Simulation summary

1. Rb2Co2PtTe6 in P-31m, temperature: 300: Boltzmann equation in r2SCAN isotropic average of the lattice thermal conductivity at room temperature at the r2SCAN level 1.76 W/(m K), smallest eigenvalue of the κL tensor at room temperature (r2SCAN-BTE) 0.66 W/(m K), κL,max/κL,min at room temperature (r2SCAN, BTE) 3.52, mean relative phonon linewidth at room temperature (BTE, r2SCAN) 1.80 %, relative coherence contribution to the lattice thermal conductivity at room temperature (BTE, r2SCAN) 6.00 %
2. frankdicksonite (BaF₂), temperature: 300: Boltzmann equation in r2SCAN isotropic average of the lattice thermal conductivity at room temperature at the r2SCAN level 8 W/(m K), smallest eigenvalue of the κL tensor at room temperature (r2SCAN-BTE) 7.98 W/(m K), κL,max/κL,min at room temperature (r2SCAN, BTE) 1.00, mean relative phonon linewidth at room temperature (BTE, r2SCAN) 2.64 %, relative coherence contribution to the lattice thermal conductivity at room temperature (BTE, r2SCAN) 1.50 % [experiment: thermal conductivity = 11.7 W/(m K) (cubic, 286 K)]
3. Be4Pd2Se5S in P-4m2, temperature: 300: Boltzmann equation in r2SCAN isotropic average of the lattice thermal conductivity at room temperature at the r2SCAN level 21.4 W/(m K), smallest eigenvalue of the κL tensor at room temperature (r2SCAN-BTE) 7.60 W/(m K), κL,max/κL,min at room temperature (r2SCAN, BTE) 3.72, mean relative phonon linewidth at room temperature (BTE, r2SCAN) 0.38 %, relative coherence contribution to the lattice thermal conductivity at room temperature (BTE, r2SCAN) 0.54 %
4. Be1 Te2 Zn1 in I4̄2d, temperature: 300: Boltzmann equation in r2SCAN isotropic average of the lattice thermal conductivity at room temperature at the r2SCAN level 15.9 W/(m K), smallest eigenvalue of the κL tensor at room temperature (r2SCAN-BTE) 15.13 W/(m K), κL,max/κL,min at room temperature (r2SCAN, BTE) 1.08, mean relative phonon linewidth at room temperature (BTE, r2SCAN) 0.52 %, relative coherence contribution to the lattice thermal conductivity at room temperature (BTE, r2SCAN) 0.92 %
5. Fe2 H12 Li2 Sc1 Sm1 in I4̄2d, temperature: 300: Boltzmann equation in r2SCAN isotropic average of the lattice thermal conductivity at room temperature at the r2SCAN level 3.01 W/(m K), smallest eigenvalue of the κL tensor at room temperature (r2SCAN-BTE) 2.80 W/(m K), κL,max/κL,min at room temperature (r2SCAN, BTE) 1.11, mean relative phonon linewidth at room temperature (r2SCAN) 5.5 %
6. C1 Ga1 Ge1 N1 in P3m1, temperature: 300: Boltzmann equation in r2SCAN isotropic average of the lattice thermal conductivity at room temperature at the r2SCAN level 177.4 W/(m K), smallest eigenvalue of the κL tensor at room temperature (r2SCAN-BTE) 166.43 W/(m K), κL,max/κL,min at room temperature (r2SCAN, BTE) 1.10, mean relative phonon linewidth at room temperature (BTE, r2SCAN) 0.18 %, relative coherence contribution to the lattice thermal conductivity at room temperature (BTE, r2SCAN) 0.01 %
7. Ag2BiZn2GaTe2O12 in I41/acd, temperature: 300: Boltzmann equation in r2SCAN isotropic average of the lattice thermal conductivity at room temperature at the r2SCAN level 1.44 W/(m K), smallest eigenvalue of the κL tensor at room temperature (r2SCAN-BTE) 1.16 W/(m K), κL,max/κL,min at room temperature (r2SCAN, BTE) 1.35, mean relative phonon linewidth at room temperature (r2SCAN) 4.2 %, relative coherence contribution to the lattice thermal conductivity at room temperature (BTE, r2SCAN) 37.41 %
8. Gd3PSe3 in Pm-3m, temperature: 300: Boltzmann equation in r2SCAN (remark: without scattering by spins) isotropic average of the lattice thermal conductivity at room temperature at the r2SCAN level 5.7 W/(m K), smallest eigenvalue of the κL tensor at room temperature (r2SCAN-BTE) 5.75 W/(m K), κL,max/κL,min at room temperature (r2SCAN, BTE) 1.00
9. Ra3GaN3 in P63/m, temperature: 300: Boltzmann equation in r2SCAN (remark: without scattering by electrons) isotropic average of the lattice thermal conductivity at room temperature at the r2SCAN level 1.85 W/(m K), smallest eigenvalue of the κL tensor at room temperature (r2SCAN-BTE) 1.35 W/(m K), κL,max/κL,min at room temperature (r2SCAN, BTE) 2.09
10. tetragonal zircon BiVO₄ in I4₁/amd, temperature: 300: Boltzmann equation in r2SCAN isotropic average of the lattice thermal conductivity at room temperature at the r2SCAN level 1.85 W/(m K), smallest eigenvalue of the κL tensor at room temperature (r2SCAN-BTE) 1.53 W/(m K), κL,max/κL,min at room temperature (r2SCAN, BTE) 1.64, mean relative phonon linewidth at room temperature (BTE, r2SCAN) 6.48 %, relative coherence contribution to the lattice thermal conductivity at room temperature (BTE, r2SCAN) 23.71 % [experiment: BiVO4 (C2/c): thermal conductivity = 1.74 W/(m K) (polycrystal, 96% dense, 295 K, laser flash diffusivity with DSC heat capacity)]
11. Ge3 Mn1 O8 in Immm, temperature: 300: Boltzmann equation in r2SCAN (remark: without scattering by spins) isotropic average of the lattice thermal conductivity at room temperature at the r2SCAN level 39.3 W/(m K), smallest eigenvalue of the κL tensor at room temperature (r2SCAN-BTE) 32.14 W/(m K), κL,max/κL,min at room temperature (r2SCAN, BTE) 1.58
12. ZnGa2GeN4 in Pmn21, temperature: 300: Boltzmann equation in r2SCAN isotropic average of the lattice thermal conductivity at room temperature at the r2SCAN level 90.1 W/(m K), smallest eigenvalue of the κL tensor at room temperature (r2SCAN-BTE) 87.95 W/(m K), κL,max/κL,min at room temperature (r2SCAN, BTE) 1.06, mean relative phonon linewidth at room temperature (BTE, r2SCAN) 0.45 %, relative coherence contribution to the lattice thermal conductivity at room temperature (BTE, r2SCAN) 0.24 %
13. Ag1 Li1 Lu2 Mg8 S12 in F222, temperature: 300: Boltzmann equation in r2SCAN isotropic average of the lattice thermal conductivity at room temperature at the r2SCAN level 1.7 W/(m K), smallest eigenvalue of the κL tensor at room temperature (r2SCAN-BTE) 1.37 W/(m K), κL,max/κL,min at room temperature (r2SCAN, BTE) 1.57, mean relative phonon linewidth at room temperature (r2SCAN) 3.5 %
14. Be2 Ge1 P4 Sn1 in I4̄, temperature: 300: Boltzmann equation in r2SCAN isotropic average of the lattice thermal conductivity at room temperature at the r2SCAN level 39.6 W/(m K), smallest eigenvalue of the κL tensor at room temperature (r2SCAN-BTE) 35.73 W/(m K), κL,max/κL,min at room temperature (r2SCAN, BTE) 1.16, mean relative phonon linewidth at room temperature (BTE, r2SCAN) 0.26 %, relative coherence contribution to the lattice thermal conductivity at room temperature (BTE, r2SCAN) 0.15 %
15. La1 O4 Pa1 in P4/mmm, temperature: 300: Boltzmann equation in r2SCAN isotropic average of the lattice thermal conductivity at room temperature at the r2SCAN level 4.8 W/(m K), smallest eigenvalue of the κL tensor at room temperature (r2SCAN-BTE) 3.60 W/(m K), κL,max/κL,min at room temperature (r2SCAN, BTE) 1.49, mean relative phonon linewidth at room temperature (BTE, r2SCAN) 5.25 %, relative coherence contribution to the lattice thermal conductivity at room temperature (BTE, r2SCAN) 9.64 %
16. Al1 B2 Mo1 O6 in R3̄, temperature: 300: Boltzmann equation in r2SCAN (remark: without scattering by spins) isotropic average of the lattice thermal conductivity at room temperature at the r2SCAN level 31.4 W/(m K), smallest eigenvalue of the κL tensor at room temperature (r2SCAN-BTE) 25.86 W/(m K), κL,max/κL,min at room temperature (r2SCAN, BTE) 1.32
17. Cs3 Cu1 Si4 in Pmmn, temperature: 300: Boltzmann equation in r2SCAN isotropic average of the lattice thermal conductivity at room temperature at the r2SCAN level 0.78 W/(m K), smallest eigenvalue of the κL tensor at room temperature (r2SCAN-BTE) 0.38 W/(m K), κL,max/κL,min at room temperature (r2SCAN, BTE) 3.78, mean relative phonon linewidth at room temperature (BTE, r2SCAN) 4.77 %, relative coherence contribution to the lattice thermal conductivity at room temperature (BTE, r2SCAN) 9.35 %
18. F4 Li1 Sc1 in I4₁/a, temperature: 300: Boltzmann equation in r2SCAN isotropic average of the lattice thermal conductivity at room temperature at the r2SCAN level 5.1 W/(m K), smallest eigenvalue of the κL tensor at room temperature (r2SCAN-BTE) 5.04 W/(m K), κL,max/κL,min at room temperature (r2SCAN, BTE) 1.04, mean relative phonon linewidth at room temperature (BTE, r2SCAN) 3.35 %, relative coherence contribution to the lattice thermal conductivity at room temperature (BTE, r2SCAN) 16.87 %
19. Cu1 Te3 Th1 Tl1 in Pnma, temperature: 300: Boltzmann equation in r2SCAN isotropic average of the lattice thermal conductivity at room temperature at the r2SCAN level 0.58 W/(m K), smallest eigenvalue of the κL tensor at room temperature (r2SCAN-BTE) 0.51 W/(m K), κL,max/κL,min at room temperature (r2SCAN, BTE) 1.29, mean relative phonon linewidth at room temperature (BTE, r2SCAN) 6.01 %, relative coherence contribution to the lattice thermal conductivity at room temperature (BTE, r2SCAN) 23.43 %
20. DyTa3S6 in P6322, temperature: 300: Boltzmann equation in r2SCAN isotropic average of the lattice thermal conductivity at room temperature at the r2SCAN level 11.2 W/(m K), smallest eigenvalue of the κL tensor at room temperature (r2SCAN-BTE) 5.38 W/(m K), κL,max/κL,min at room temperature (r2SCAN, BTE) 2.63, mean relative phonon linewidth at room temperature (BTE, r2SCAN) 0.31 %, relative coherence contribution to the lattice thermal conductivity at room temperature (BTE, r2SCAN) 1.16 %
21. Ga1 In1 O6 Te1 in P4₂nm, temperature: 300: Boltzmann equation in r2SCAN isotropic average of the lattice thermal conductivity at room temperature at the r2SCAN level 13.5 W/(m K), smallest eigenvalue of the κL tensor at room temperature (r2SCAN-BTE) 13.21 W/(m K), κL,max/κL,min at room temperature (r2SCAN, BTE) 1.07, mean relative phonon linewidth at room temperature (BTE, r2SCAN) 1.34 %, relative coherence contribution to the lattice thermal conductivity at room temperature (BTE, r2SCAN) 3.14 %
22. B2 C2 Mg1 in Pnnm, temperature: 300: Boltzmann equation in r2SCAN isotropic average of the lattice thermal conductivity at room temperature at the r2SCAN level 48.9 W/(m K), smallest eigenvalue of the κL tensor at room temperature (r2SCAN-BTE) 12.31 W/(m K), κL,max/κL,min at room temperature (r2SCAN, BTE) 6.64, mean relative phonon linewidth at room temperature (BTE, r2SCAN) 0.85 %, relative coherence contribution to the lattice thermal conductivity at room temperature (BTE, r2SCAN) 0.59 %
23. C2 Mo1 Zr1 in R3m, temperature: 300: Boltzmann equation in r2SCAN (remark: without scattering by electrons; metallic, and in good metals electrons carry most of the heat; the lattice part leaves out scattering by electrons, so may be too high) isotropic average of the lattice thermal conductivity at room temperature at the r2SCAN level 64.0 W/(m K), smallest eigenvalue of the κL tensor at room temperature (r2SCAN-BTE) 54.32 W/(m K), κL,max/κL,min at room temperature (r2SCAN, BTE) 1.27
24. Al2 Sn1 Te1 in I4̄2d, temperature: 300: Boltzmann equation in r2SCAN isotropic average of the lattice thermal conductivity at room temperature at the r2SCAN level 18.5 W/(m K), smallest eigenvalue of the κL tensor at room temperature (r2SCAN-BTE) 16.76 W/(m K), κL,max/κL,min at room temperature (r2SCAN, BTE) 1.16, mean relative phonon linewidth at room temperature (BTE, r2SCAN) 0.70 %, relative coherence contribution to the lattice thermal conductivity at room temperature (BTE, r2SCAN) 1.00 %